Compound  Space group  System  Method  Remark  Result  expt.
CdSnO₂  P4/nmm, #129  under 1 GPa  PET-OMat-S+D3(BJ) (machine-learned potential)  -  volume 15.7 Å³ per atom  -
Bi₃AsSe₆  -  sheet, +4.8% uniaxial strain along the shortest lattice vector  PBE0@PBE  doubtful  electron affinity 5.05 eV  -
ZnAl2SnO6  P-3m1  -  MACE-MPA-0+D3(BJ) (machine-learned potential)  -  bulk modulus 129 GPa  -
CaF2-type cobalt disilicide  -  -1% biaxial strain parallel to (001)  SevenNet-l3i5 (machine-learned potential)  -  volume 12.8 Å³ per atom  unstrained CoSi2 (Fm-3m): volume 12.87 Å³/atom (diffraction)
titanium(IV) oxide  P3₂21, #154  -0.75% biaxial strain parallel to (0001)  DFT (LDA)  -  hole mass (harmonic mean over directions) 1.911 m_e  unstrained TiO2 (anatase, I41/amd): hole mass 0.8 m_e
PbCl2  Fm-3m  -  DFT-r2SCAN  -  calculated band gap 3.76 eV  PbCl2 (Pnma): band gap 4.86 eV (probably a direct gap, at an unstated temperature, from optical spectra, on microcrystals embedded in NaCl)
La₂ScAlO₆  P4/mmm, #123  -  DFT-PBE  -  mean electron effective mass 0.64 electron masses  -
ZnSiN2  R3m  +1.6% biaxial strain in the (0001) plane, other dimensions held  DFT-PBE  -  energy relative to the unstrained cell 6.430 meV/atom; mean in-plane stress, positive in tension 6.371 GPa  -
wurtzite gallium mononitride  P6₃mc, #186  -  DFT-PBE  -  static dielectric constant 10.8  static permittivity 9 (hexagonal, 298 K)
PbSrTi₂O₆  Fm3̄m, #225  -  DFT-r2SCAN  -  calculated band gap 2.31 eV  Pb0.5Sr0.5TiO3 (alloy): optical gap 3.55 eV (film)
In2PAs  P3m1  -  PBE0  -  calculated smallest direct gap 1.233 eV  -
TaReS₄  P6̄m2, #187  -  DFT-r2SCAN  -  net magnetic moment 0.00 μB per atom  -